Computed values

We ran r2SCAN on tetragonal calcium bismuth niobium oxide Ca2BiNbO6 [I4/m] (lattice fixed to that of Sr2BiNbO6) and found that its conduction-band effective mass is 0.63 m₀.
We ran PBEsol on a 2D sheet of BiSbSeTe2 (uniaxial ε = +1.5% along the shortest lattice translation) and found that its conduction-band effective mass is 0.09 m₀.
We ran LDA on SnGe2SiO8 [C2/m] (+3% biaxial strain in the (001) plane) and found that its conduction-band effective mass is 0.25 m₀.
When orthorhombic scandium lead tantalum oxide ScPb2TaO6 [Pmm2] is calculated with optB88-vdW, the conduction-band effective mass is 0.33 m₀.
We ran PW91 on tetragonal sodium niobium oxide Na3NbO8 [I-42m] (under biaxial strain of -1% in the (001) plane) and found that its conduction-band effective mass is 2.43 m₀.
When anatase (TiO2) (under biaxial strain of -3% in the (100) plane) is calculated with optB86b-vdW, the conduction-band effective mass is 0.55 m₀. In experiments on unstrained TiO2 (anatase, I41/amd), the electron mass is 1 m_e (approximate).
When trigonal CdZn3S2Se2 [P3m1] is calculated with PBE, the conduction-band effective mass is 0.11 m₀.
When monoclinic Sn3Zn5Se7Te [Pm] is calculated with rev-vdW-DF2, the conduction-band effective mass is 0.38 m₀.
We ran r²SCAN+D3(BJ) on the aluminum nitride AlN (under biaxial strain of -2.4% in the (10-10) plane) and found that its conduction-band effective mass is 0.32 m₀.
We ran revTPSS on rhombohedral scandium gallium oxide Sc3GaO6 [R3] ((11-20) in-plane biaxial strain of +3%, no out-of-plane cell relaxation) and found that its conduction-band effective mass is 1.61 m₀.
When monoclinic Sn2S3Se [Cm] (at a pressure of 1.5 GPa) is calculated with r²SCAN+D3(BJ) (remark: doubtful), the conduction-band effective mass is 0.34 m₀.
We ran PBEsol on monoclinic indium gallium aluminum sulfide In2GaAlS6 [Cm] and found that its conduction-band effective mass is 0.17 m₀.
We ran rev-vdW-DF2 on ScGe2SbS5 [P3m1] (remark: doubtful) and found that its conduction-band effective mass is 0.77 m₀.
We ran GLLB-SC on a 2D sheet of Ga3TeSeS (biaxially strained in plane by +0.75%) and found that its conduction-band effective mass is 0.22 m₀.
We ran GLLB-SC on Hf2N2O [Cc] (remark: doubtful) and found that its conduction-band effective mass is 1.15 m₀.
We ran PBEsol on α-Ga2O3 [R-3c] (-3% biaxial strain in the (0001) plane) and found that its conduction-band effective mass is 0.25 m₀. As measured, Ga2O3 (alpha (corundum, rhombohedral), R-3c) has an electron mass of 0.316 m_e (film, along c, infrared ellipsometry).
When trigonal Ga3PAs2 [P3m1] is calculated with PBEsol, the conduction-band effective mass is 0.06 m₀.
When tetragonal ZrPCl [P-4m2] is calculated with LDA, the conduction-band effective mass is 0.17 m₀.
When monoclinic magnesium zinc oxide MgZnO2 [Cm] is calculated with PBEsol, the conduction-band effective mass is 0.26 m₀.
When tetragonal strontium tin titanium oxide Sr2SnTiO6 [P4/mmm] is calculated with PBE (remark: doubtful), the conduction-band effective mass is 0.68 m₀.
When tetragonal Zn4SeTe3 [P-4m2] is calculated with MS2, the conduction-band effective mass is 0.11 m₀.
When tetragonal barium lanthanum aluminum oxide BaLaAlO4 [I4mm] is calculated with r2SCAN, the conduction-band effective mass is 0.64 m₀.
When tetragonal PbTiO3 [P4mm] (uniaxial strain ∥ [110]: +1.6%, transverse dimensions constant) is calculated with PBEsol (remark: doubtful), the conduction-band effective mass is 0.82 m₀.
We ran r2SCAN on Ta3VO10 [Pm] (remark: doubtful) and found that its conduction-band effective mass is 3.20 m₀.